- CsLiO8BrCl (space group R3m): LDA volume 14.2 Å³/atom
- LiSb<sub>3</sub>O<sub>4</sub>Br<sub>2</sub> (space group #38), -1% biaxial strain in the (100) plane: r2SCAN volume 17.3 Å³/atom
- Ca-Cu compound CaCu (space group #221): LAK volume 23.2 Å³/atom
- Ti-Ni-Cu compound TiNi<sub>5</sub>Cu<sub>2</sub> (space group #139), -0.8% biaxial strain in the (001) plane: r2SCAN volume 11.1 Å³/atom
- GeSi2 (space group P6222): r2SCAN volume 16.2 Å³/atom
- Ti-Nb-Al compound Ti<sub>3</sub>NbAl<sub>2</sub> (space group #123): PET-OMat-S (machine-learned potential) volume 16.8 Å³/atom
- Ba<sub>2</sub>MgSeO<sub>6</sub> (space group #225): MACE-MPA-0 (machine-learned potential) volume 13.1 Å³/atom
- černýite (Cu<sub>2</sub>CdSnS<sub>4</sub>): PBEsol volume 20.8 Å³/atom
- RhSn (space group P213): MS2 volume 16.8 Å³/atom [expt.: volume = 16.90 Å³/atom (diffraction)]
- C<sub>4</sub>H<sub>6</sub>N<sub>6</sub>O<sub>3</sub> (space group #15), at 4 GPa: rVV10 volume 8.1 Å³/atom [expt.: C4H6N6O3 (C2/c) at ambient pressure: volume = 9.76 Å³/atom (100 K, diffraction)]
- molybdenum chromium titanium nitride Mo<sub>2</sub>CrTiN<sub>4</sub> (space group #164): HSE12s volume 9.3 Å³/atom
- CsCl-type CoSi (space group #221), -0.8% uniaxial strain along [001]: r2SCAN volume 10.5 Å³/atom
- Ba<sub>2</sub>SeH<sub>2</sub> (space group #139), +0.8% uniaxial strain along [100]: r2SCAN volume 24.4 Å³/atom
- Mn4FePtNi4 (space group P4mm), -0.8% biaxial strain in the (001) plane: HSE06 volume 13.1 Å³/atom
- Y<sub>7</sub>Ni<sub>2</sub>TeSe (space group #44), -1% uniaxial strain along [001]: HSE06 volume 25.5 Å³/atom
- CSi<sub>4</sub> (space group #44): PET-OMAD-S (machine-learned potential) volume 15.4 Å³/atom